Computed values

## Ga1 Hg1 O4 Sc1 (space group R3m), (11-20) surface plane, 6.7 Å film
PBE results
ionization potential: 5.94 eV

## 1T-SnSe2 (space group P-3m1)
PBE+D3(BJ) results
volume: 25.6 Å³ per atom
experimental value: volume 25.74 Å³/atom (diffraction)